Task: estimate the AM05 result for Zr2CN (P4/mmm) (remark: doubtful: it includes the strain energy of another functional's geometry).
Answer: enthalpy of formation -1.55 eV per atom

Task: estimate the DFT-r2SCAN result for the (010) facet of Co4HfZrSi4 (C2/m) (7.4 Å film).
Answer: electron work function 4.58 eV

Task: estimate the DFT-PBEsol result for the (100) surface of Cd4ZnS3Se2 (Imm2) (6.2 Å film).
Answer: surface energy per unit area 0.41 J m-2

Q: What does RPBE give for the (001) facet of zabuyelite (dilithium carbonate) (C2/c) (11.5 Å film)?
A: The valence band maximum below the vacuum level is 5.89 eV.

Task: estimate the DFT (LDA) result for the (11-20) surface of InGaNAs (R3m) (3.7 Å film).
Answer: calculated smallest valence-to-conduction band gap at the same k-point 1.851 eV

Task: estimate the DFT-PBEsol result for Al substituting for Cd in cubic perovskite CsCdF3 (Pm-3m) (1 in 7) (remark: doubtful).
Answer: relative change in volume per atom -1.459 %

Q: What does DFT-PBE give for the (010) facet of Hf2TiCN2 (Imm2) (6.8 Å film)?
A: The average nearest-neighbour interatomic distance is 2.177 Å, the film thickness measured between the outermost atomic centers is 4.612 Å and the shortest interatomic contact is 2.078 Å.

Task: estimate the DFT-PBE result for a thin (101)-oriented layer of MoCo (about 8 Å thick ({111} on the underlying cubic axes)).
Answer: electron work function 4.91 eV

Q: What does DFT-PBEsol give for the (001) facet of PdNi (C2/m) (4.3 Å film)?
A: The surface energy per unit area is 2.11 J m-2.

Task: estimate the PBE+D3(BJ) result for the neutral As self-interstitial in In2Ga2AlAs5 (Cm) (30-atom cell, from the pure elements) (remark: doubtful: it includes the strain energy of another functional's geometry).
Answer: formation enthalpy 2.83 eV

Q: What does RPBE give for Pd substituting for Ni in C15 HfNi2 (Fd-3m) (1 in 16) (remark: doubtful: it includes the strain energy of another functional's geometry)?
A: The ΔE_sub is 0.01 eV.

Q: What does DFT (LDA) give for a (0001) film of Fe3Co2 (about 8 Å thick ({111} on the underlying cubic axes))?
A: The electronic density of states near the Fermi level (within about 0.2 eV) is 1.025 states/eV per atom, the spin polarization around the Fermi energy is -58.25 % and the largest single-site spin moment (m_max) is 2.545 μB.

Q: What does PET-OMat-S (machine-learned potential) give for ScIn5Y2N8 (Pm)?
A: The bulk modulus B is 158 GPa.

Task: estimate the PET-OMAD-S+D3(BJ) (machine-learned potential) result for an isolated sheet of HfZr3Se8 (P-3m1) (1 layer).
Answer: cleavage energy 0.74 J m-2

Task: estimate the DFT-PBE result for the (100) surface of RuCuAl4 (I422) (9.0 Å film).
Answer: electronic density of states near the Fermi level (within about 0.2 eV) 0.572 states/eV per atom

Task: estimate the DFT-PBEsol result for ZrPtGe (F-43m).
Answer: mean atomic volume 19.2 A^3/atom
Experimentally, ZrPtGe (Pnma) has a volume of 16.91 Å³/atom (295 K, diffraction).

Task: estimate the SevenNet-l3i5 (machine-learned potential) result for Fe3Ni5B4 (Pm).
Answer: bulk modulus B 214 GPa

Q: What does PBEsol+U give for a neutral Si vacancy in TiSiO4 (F-43m) (24-atom cell)?
A: The total spin moment per cell is 4 μB and the largest single-site spin moment (m_max) is 0.848 μB.

Q: What does DFT (LDA) give for the (110) facet of half-Heusler zirconium nickel stannide (F-43m) (8.6 Å film)?
A: The electron work function is 4.23 eV.

Task: estimate the DFT-HSE06 result for the (001) surface of CsGaS2-mC16 (C2/c) (11.0 Å film).
Answer: valence band maximum below the vacuum level 5.94 eV

Q: What does DFT-PBEsol give for the neutral N vacancy (next to 3 Si) in Zr3Si3N8 (R3) (28-atom cell, from the pure elements)?
A: The formation enthalpy is 4.65 eV.

Task: estimate the PBE+U result for a W atom occupying a Ti lattice site in anti-CdI2-type dititanium monoxide (P-3m1) (25% W).
Answer: electronic density of states near the Fermi level (within about 0.4 eV) 0.480 states/eV per atom

Q: What does DFT-PBEsol give for the (11-20) facet of ZnSiCS (R3m) (6.6 Å film)?
A: The electron affinity (EA) is 3.90 eV.

Q: What does rev-vdW-DF2 give for a neutral I vacancy in FeI2 (P-3m1) (24-atom cell, I-rich)?
A: The formation enthalpy is 1.26 eV.